Simulation summary

Sb3O7 in Imma was studied in r²SCAN, where its interband ε2 (0.5 eV) equals 0.99, its interband ε2 (0.75 eV) equals 0.23, its interband ε2 (1 eV) equals 0.10, its interband ε2 (1.25 eV) equals 0.07, its interband ε2 (1.5 eV) equals 0.05 and its interband ε2 (2 eV) equals 0.10. CaFe₂Ti₂(PO₄)₆ in R3 was studied in r2SCAN+U, where its nearest neighbours (P–O) equals 1.52 Å, its nearest neighbours (Ti–O) equals 1.88 Å, its nearest neighbours (Fe–O) equals 1.91 Å and its nearest neighbours (Ca–O) equals 2.39 Å. Within r²SCAN, MgAgGa in I4mm is found to have a volume of 18 Å³/atom. Within r2SCAN+rVV10, Y6InAs2Se3 in C2/m is found to have a colour CIELAB (L*) of 61, a colour CIELAB (a*) of 4, a colour CIELAB (b*) of -2 and a colour CIELAB (C*) of 4. Within r2SCAN+U, Na₂PbUCl₈ in P2/m is found to have an energy above hull of 39 meV/atom and a density of 3.59 g/cm³. CaLaPdAg in F4̄3m was studied in r²SCAN, where its formation energy equals -0.5 eV/atom. Within r2SCAN+rVV10, Rb2TlAgCl6 in P21/c is found to have a calculated band gap of 0.5 eV. Within r2SCAN+rVV10, defect chalcopyrite HgGa₂Te₄ is found to have a mean Bader charge (Hg) of 0.14 e, a mean Bader charge (Ga) of 0.68 e and a mean Bader charge (Te) of -0.38 e. Within r²SCAN, Y₃Co₂Sn₃ in Cmcm is found to have a states at the Fermi level per eV per atom of its element (Y 4d) of 0.45, a states at the Fermi level per eV per atom of its element (Co 3d) of 0.82, a states at the Fermi level per eV per atom of its element (Sn 5s) of 0.015 and a states at the Fermi level per eV per atom of its element (Sn 5p) of 0.24. Within r²SCAN, BaMnIrP₂ in I4̄m2 is found to have a log moment slope with log volume of 1.16 and a hydrostatic bulk modulus of 72.0 GPa. Within r²SCAN, Ti₂Co₃Si in P6₃/mmc is found to have an interband ε2 (3 eV) of 19 and an interband ε2 (5 eV) of 8.9. Within r²SCAN, Cu₅GeP in P4/mmm is found to have an electrons per atom (filled shells, Cu 3d) of 9.7, a band centre from the Fermi level (filled shells, Cu 3d) of -3.48 eV, an electrons per atom (filled shells, Ge 4s) of 1.6, a band centre from the Fermi level (filled shells, Ge 4s) of -9.28 eV, an electrons per atom (filled shells, Ge 4p) of 3.6 and a band centre from the Fermi level (filled shells, Ge 4p) of -4.04 eV. Within r²SCAN, NbPdCu in I4mm is found to have a quadrupole coupling size (Pd) of 38.1 MHz, a highest NQR line (Pd) of 11.4 MHz, a field gradient Vzz (Cu) of -0.87 ×10²¹ V/m², a field gradient's asymmetry (Cu) of 0.00, a quadrupole coupling size (Cu) of 4.63 MHz and a highest NQR line (Cu) of 2.32 MHz. Within r²SCAN, SrRhO₃ in I4/mcm is found to have a permittivity at 633 nm (ε1) of 1.1 and a permittivity at 633 nm (ε2) of 12. The 119Sn Mössbauer spectrum of Cs3SnCl7 in P4/mbm was studied in r2SCAN+rVV10, where its isomer shift against CaSnO3 or SnO2 (Sn) equals 0.65 mm/s, its quadrupole splitting (Sn) equals 0.23 mm/s, its field gradient Vzz (Sn) equals -2.68 ×10²¹ V/m² and its field gradient's asymmetry (Sn) equals 0.37. Sb₂O₅ in Cmmm was studied in r²SCAN, where its shear modulus equals 85.1 GPa, its Young's modulus equals 222 GPa, its Poisson ratio equals 0.31, its density equals 5.67 g/cm³, its hydrostatic bulk modulus equals 188 GPa and its universal anisotropy index equals 3.9. As measured, Sb2O5 (C2/c) has a density of 6.7 g/cm³. Within r2SCAN+rVV10, Sc4C2F3 in P-3m1 is found to have a bulk modulus of 75 GPa. RhZn₂ in Cmcm was studied in r²SCAN, where its plasma frequency equals 5.17 eV, its rms Fermi velocity equals 8.05 ×10⁵ m/s, its resistivity times mean free path equals 15.2 ×10⁻¹⁶ Ω m², its lowest plasma frequency equals 4.17 eV, its highest plasma frequency equals 6.61 eV and its resistivity times mean free path along best axis equals 9.62 ×10⁻¹⁶ Ω m². Within r²SCAN, Mg₂PtSi₂ in P4/mbm is found to have a mean interband ε2 from 800 to 2500 nm of 13. Within r²SCAN, Zr₄AuAlN₂ in P6̄m2 is found to have a plasma frequency of 3.41 eV, a rms Fermi velocity of 4.32 ×10⁵ m/s, a resistivity times mean free path of 19.6 ×10⁻¹⁶ Ω m², a lowest plasma frequency of 2.13 eV, a highest plasma frequency of 3.90 eV and a resistivity times mean free path along best axis of 15.4 ×10⁻¹⁶ Ω m². kröhnkite-type Na₂Cd(SO₄)₂·2H₂O was studied in r²SCAN, where its shear modulus equals 18.3 GPa, its Young's modulus equals 47.9 GPa, its Poisson ratio equals 0.31, its density equals 3.16 g/cm³, its hydrostatic bulk modulus equals 41.6 GPa and its universal anisotropy index equals 0.65. Within r²SCAN, CaMg₇Zn₅ in Imm2 is found to have an elastic constant (C11) of 95.8 GPa, an elastic constant (C12) of 31.8 GPa, an elastic constant (C13) of 27.4 GPa, an elastic constant (C22) of 104 GPa, an elastic constant (C23) of 18.3 GPa and an elastic constant (C33) of 106 GPa. Nb₂CuGa₃ in P6₃/mmc was studied in r²SCAN, where its unscreened plasma energy of free electrons equals 2.51 eV, its least unscreened plasma energy over polarisations equals 2.13 eV, its lowest plasmon equals 17.84 eV, its sunlight absorbed by an opaque piece equals 46 %, its daylight through a 10 nm film equals 18 % and its width of hyperbolic range equals 0.00 eV. NaMgInBr₆ in P3̄1c was studied in HSE, where its calculated least direct gap equals 3.87 eV and its calculated band gap with spin-orbit coupling equals 3.79 eV. Within r²SCAN, SmOsSi₃ in I4mm is found to have a bulk modulus of 132 GPa. EuMnNH₂ in P4/mmm was studied in r²SCAN, where its calculated band gap equals 0.0 eV. Within r²SCAN, CaNb4O6 in P4/mmm is found to have a unscreened plasma energy of free electrons of 3.44 eV, a least unscreened plasma energy over polarisations of 3.23 eV, a lowest plasmon of 13.03 eV, a sunlight absorbed by an opaque piece of 59 %, a daylight through a 10 nm film of 35 % and a width of hyperbolic range of 0.00 eV. Pd₇Pt₅ in Cm was studied in HSE, where its calculated band gap equals 0.0 eV. (NH₄)₂SnCl₆ in Fm3̄m was studied in r2SCAN+rVV10, where its volume equals 15 Å³/atom. In the lab, it shows a volume of 14.99 Å³/atom (diffraction). Rb₂CrTiS₄ in Fddd was studied in r2SCAN+rVV10, where its energy above hull equals 79 meV/atom, its cohesive energy equals 4.20 eV/atom and its density equals 2.95 g/cm³. Within r2SCAN+U shifted to the HSE06 gap, MgMnV₅O₁₂ in P1 is found to have a refractive index at 589 nm (at 45° from a) of 2.24, a refractive index at 589 nm (at 47° from a) of 2.66 and a refractive index at 589 nm (at 38° from b) of 2.96. LaNi₄In in F4̄3m was studied in r²SCAN, where its interband ε2 (0.5 eV) equals 82, its interband ε2 (0.75 eV) equals 65, its interband ε2 (1 eV) equals 45, its interband ε2 (1.25 eV) equals 41, its interband ε2 (1.5 eV) equals 29 and its interband ε2 (2 eV) equals 16.